{"compound": "rhombohedral SrIn", "space_group": "R-3m, No. 166", "system": "initial structure: R-3m", "method": "HSE12s", "bulk modulus [GPa]": 22}
{"compound": "monoclinic Hf4Se5S3", "space_group": "Pm, No. 6", "method": "r²SCAN+D3(BJ)", "bulk modulus [GPa]": 35}
{"compound": "tetragonal Cu5Cd2Al", "space_group": "I4/mmm, No. 139", "method": "MACE-MPA-0 (machine-learned potential)", "bulk modulus [GPa]": 106}
{"compound": "Sb4Te3", "space_group": "R-3m", "method": "DFT-PBEsol", "bulk modulus [GPa]": 44}
{"compound": "rhombohedral Hf2Al2NbN5", "space_group": "R-3m, No. 166", "method": "PET-OMat-S (machine-learned potential)", "bulk modulus [GPa]": 241}
{"compound": "Sc3ZrPt2", "space_group": "P4/mmm", "method": "DFT-PBEsol", "bulk modulus [GPa]": 110}
{"compound": "Fe7Pt", "space_group": "Pmmm", "method": "hybrid DFT (HSE06)", "bulk modulus [GPa]": 155}
{"compound": "cubic LiHfRhGe", "space_group": "F-43m, No. 216", "method": "PET-OMAD-S (machine-learned potential)", "bulk modulus [GPa]": 144}
{"compound": "KMg4PAs2", "space_group": "P4/mmm", "method": "DFT-PBEsol", "bulk modulus [GPa]": 29}
{"compound": "Sc5HfLi4", "space_group": "P4/mmm", "method": "PET-OMat-S (machine-learned potential)", "bulk modulus [GPa]": 37}
{"compound": "trigonal Cd2HgTe3", "space_group": "P3m1, No. 156", "method": "Stillinger-Weber (force field)", "bulk modulus [GPa]": 42}
{"compound": "orthorhombic Ni3Al", "space_group": "Cmmm, No. 65", "lab value": "Ni3Al (Pm-3m): bulk modulus = 173.9 GPa (single crystal)", "method": "DFT-PBEsol", "bulk modulus [GPa]": 202}
{"compound": "monoclinic La4Al3Cd", "space_group": "C2/m, No. 12", "method": "PET-OMAD-S (machine-learned potential)", "bulk modulus [GPa]": 54}
{"compound": "tetragonal SrCaNi2O4", "space_group": "I4/mmm, No. 139", "method": "PET-OMat-S (machine-learned potential)", "bulk modulus [GPa]": 99}
{"compound": "trigonal In4GaYN6", "space_group": "P3, No. 143", "method": "SevenNet-l3i5+D3(BJ) (machine-learned potential)", "bulk modulus [GPa]": 134}
{"compound": "Cu5Zn2Al", "space_group": "I4/mmm", "method": "DFT (r2SCAN)", "bulk modulus [GPa]": 142}
{"compound": "tetragonal MgSc2Ru", "space_group": "P4/mmm, No. 123", "method": "DFT (r2SCAN)", "bulk modulus [GPa]": 72}
{"compound": "trigonal Zr3Pt2NiGe3", "space_group": "P3m1, No. 156", "method": "PET-OMat-S+D3(BJ) (machine-learned potential)", "bulk modulus [GPa]": 146}
{"compound": "orthorhombic Ta5Mo", "space_group": "Cmmm, No. 65", "method": "MACE-MPA-0 (machine-learned potential)", "bulk modulus [GPa]": 229}
{"compound": "SrPbSSe", "space_group": "R3m", "method": "DFT (LDA)", "bulk modulus [GPa]": 57}
{"compound": "tetragonal MnNi5Ga4", "space_group": "P4/mmm, No. 123", "method": "MACE-MPA-0 (machine-learned potential)", "bulk modulus [GPa]": 151}
{"compound": "tetragonal BeCdGeO4", "space_group": "I-4, No. 82", "method": "DFT (r2SCAN)", "bulk modulus [GPa]": 108}
{"compound": "trigonal ZrCo2As2", "space_group": "P-3m1, No. 164", "method": "MACE-MPA-0 (machine-learned potential)", "bulk modulus [GPa]": 135}
{"compound": "tetragonal Nb7Pb", "space_group": "I4/mmm, No. 139", "method": "MACE-MPA-0 (machine-learned potential)", "bulk modulus [GPa]": 175}
{"compound": "Cd4ZnSTe4", "space_group": "Cm", "method": "Stillinger-Weber (force field)", "bulk modulus [GPa]": 48}
{"compound": "hexagonal NiWP2", "space_group": "P63/mmc, No. 194", "method": "hybrid DFT (HSE06)", "bulk modulus [GPa]": 212}
{"compound": "tetragonal Sr4CuAuSb2", "space_group": "P4/mmm, No. 123", "system": "at the lattice parameters of Sr4CuAuBi2", "method": "DFT (r2SCAN)", "bulk modulus [GPa]": 34}
{"compound": "orthorhombic In3Ga2As3Sb2", "space_group": "Imm2, No. 44", "method": "MACE-MPA-0 (machine-learned potential)", "bulk modulus [GPa]": 48}
{"compound": "rhombohedral W6AgSe8", "space_group": "R-3, No. 148", "system": "at the lattice parameters of Cr6AgSe8", "method": "DFT (r2SCAN)", "bulk modulus [GPa]": 140}
{"compound": "MgHgO2", "space_group": "Pmmn", "method": "SevenNet-l3i5 (machine-learned potential)", "bulk modulus [GPa]": 99}
{"compound": "cubic Pb2SnTiO6", "space_group": "Fm-3m, No. 225", "method": "DFT-PBEsol", "bulk modulus [GPa]": 176}
{"compound": "MgAs2", "space_group": "Cmce", "method": "DFT-PBEsol", "bulk modulus [GPa]": 57}